Computed values

Compound & Space group & System & expt. & Functional & Remark & Result \\
\hline
H/Si3/H slab under 1% compressive strain with a sheet hole density of 1.5×10¹³ cm⁻² & - & - & - & Quantum ESPRESSO (PBE, charged gate) & - & Stark shift of the gap -14 meV; capacitance-equivalent thickness 1.72 nm \\
neighboring Sn–vacancy pair in ZrO2 (4-fold vacancy site, Δμ(O) = −3 eV) & - & - & - & our DFT code (r2SCAN, Freysoldt) & - & optical depth of the first electron 3.26 eV; correlation energy U -0.641 eV \\
PtYbGe & No. 62 & (101)-oriented surface & - & r2SCAN+rVV10 & - & surface energy 1.29 J/m2 \\
Ni6Ge2Si & No. 189 & - & - & r²SCAN & - & volume 11.5 Å³/atom \\
Si(111) with 1/3 ML each of Br, OCH3 and OH under −1.5% strain & - & - & - & our DFT code (LDA) & counted from the hydrogen-terminated face & added surface stress 0.193 N/m \\
TaCdAsO6 & No. 149 & - & - & r2SCAN+rVV10 & - & net moment 0.00 μB/atom \\
stack of Pt3Ag on cobalt on rhodium (111) at T = 200 °C & - & - & - & VASP (RPBE) & - & lowest exchange energy with the second layer 0.68 eV; M-CO stretch of atop CO 434 cm⁻¹; desorption temperature 226 K; CO coverage 0.00 ML \\
ReMoSi3 & No. 129 & - & - & r²SCAN & - & energy of formation -0.36 eV/atom \\
MgCuZn & Imma & - & - & r²SCAN & - & density 5.72 g/cm³; energy above competing phases -19 meV/atom; cohesive energy 2.57 eV/atom; states at Fermi level 0.23 per eV per atom \\
FeMg2H6 & No. 225 & - & volume 7.38 Å³/atom (diffraction) & r²SCAN & - & volume 7.1 Å³/atom \\
MoS2: monolayer MoS2 with 1 C added and 2 S removed, structure 639be9 & - & - & - & our DFT code (PBEsol) & - & energy from the start -1.17 eV \\
Ta2N3Cl & No. 12 & - & - & r²SCAN & - & net moment 0.00 μB/atom \\